DFT results

formula & space group & case & functional & remark & highest zone-center phonon frequency [cm⁻¹] & expt. \\
\hline
NbTaV & #74 & +1.5% shear strain between [100] and [001] & DFT-PBEsol & without LO-TO splitting & 342 & - \\
cubic titanium trialuminide & - & +1% biaxial strain in the (001) plane, other dimensions held & PET-MAD-S 1.6 (machine-learned potential) & without LO-TO splitting & 353 & - \\
HgZn3SeTe3 & Pmm2 & +1.12% shear strain between [100] and [010] & DFT-r2SCAN & without LO-TO splitting & 192 & - \\
scheelite-type calcium molybdate & #88 & +2% uniaxial strain along [001], other dimensions held & DFT-r2SCAN & without LO-TO splitting & 891 & unstrained CaMoO4 (scheelite, I41/a): highest zone-centre phonon = 880 cm⁻¹ (powder, Raman) \\
cobalt & #166 & - & PET-OMat-S (machine-learned potential) & without LO-TO splitting & 260 & - \\
InS & Fmm2 & - & vdW-DF3-opt2 & without LO-TO splitting & 285 & InS (Pnnm): highest zone-centre phonon = 317.6 cm⁻¹ (single crystal, 300 K, Raman scattering) \\
NbCo2Cu & Fm-3m & +1.5% biaxial strain in the (001) plane, other dimensions held & PET-OMAD-S (machine-learned potential) & without LO-TO splitting & 226 & - \\
NaAlGeO4 & #82 & on the lattice of NaGaGeO4 & DFT-r2SCAN & without LO-TO splitting & 887 & - \\
Nb2Pt & #140 & +1.6% biaxial strain in the (001) plane & DFT-r2SCAN & without LO-TO splitting & 269 & - \\
CsBrF6 & R-3m & +1.5% biaxial strain in the (11-20) plane & PET-OMat-S+D3(BJ) (machine-learned potential) & without LO-TO splitting & 535 & unstrained CsBrF6 (R-3): highest zone-centre phonon = 562 cm⁻¹ (powder, Raman) \\
HfNb2WO10 & #99 & - & PET-OMat-S (machine-learned potential) & without LO-TO splitting & 963 & - \\
Ga3SeS & #10 & - & DFT-PBEsol & without LO-TO splitting & 209 & - \\